Computed values

compound & symmetry & system & theory & average volume per atom [A^3/atom] & expt. \\
\hline
YBO$_{2}$Se & Cmc2$_{1}$ & - & r2SCAN+D3(BJ) & 19.2 & - \\
RbKLi2S2 & P4mm & - & PET-OMat-S+D3(BJ) (machine-learned potential) & 21.6 & - \\
MnPtBr6 & R-3 & - & HISS & 26.4 & - \\
Mo2Ru3Al & Cmmm & - & PBEsol & 14.0 & - \\
SnSi2Ge2 & Cm & at 0.5 GPa & HSE06 & 23.6 & - \\
TaCr$_{2}$N & Cmmm & - & r2SCAN+rVV10 & 11.5 & - \\
BaMgTl$_{2}$Cl$_{6}$ & R$\bar{3}$ & - & LDA & 28.1 & - \\
ordered In$_{0.5}$Ga$_{0.5}$P & Cmmm & - & N12 & 23.5 & - \\
hexagonal germanium oxide & - & under uniaxial strain of +0.8% in the [1$\bar{1}$00] direction & rigid-ion Morse (force field) & 16.8 & unstrained GeO2 (P3221): volume 13.53 Å³/atom (diffraction) \\
ordered AlP$_{0.25}$As$_{0.75}$ & I$\bar{4}$2m & - & LDA & 21.8 & - \\
In2GaAsBi2 & I-4m2 & - & HSE06 & 32.8 & - \\
tetragonal ordered Ba0.5Ca0.5InAlTe4 & P422 & - & rev-vdW-DF2 & 34.8 & - \\